Computed values

We ran PBEsol on B2V (#191) (keeping the TaB2 lattice) and found that its elastic constant C13 is 37.22 GPa, its elastic constant C33 is 232.7 GPa, its elastic constant C44 is 116.5 GPa, its Drude plasma energy (mean over directions) is 5.285 eV, its Drude plasma energy (in the basal plane) is 4.988 eV and its Drude plasma energy (along c) is 5.834 eV.

We ran r²SCAN on Al2MoTi (#139) and found that its density of states within about 0.2 eV of the Fermi level is 0.531 states/eV per atom, its mean Fermi velocity is 4.921 10⁵ m/s, its Drude plasma energy (mean over directions) is 5.005 eV, its Drude plasma energy (in the basal plane) is 4.435 eV, its Drude plasma energy (along c) is 5.984 eV and its resistivity times mean free path, ρλ (mean over directions) is 10.94 10⁻¹⁶ Ω m².

When hexagonal Si2W is calculated with r²SCAN, the volume is 13.4 Å³/atom. Measurements on Si2W (I4/mmm) find a volume of 13.48 Å³/atom (diffraction).

When Li2N2Zr (#164) (biaxially strained by -0.8% in the (0001) plane) is calculated with MACE-MPA-0 (machine-learned potential), the energy relative to the unstrained cell is 1.555 meV/atom and the mean in-plane stress, positive in tension is -3.022 GPa.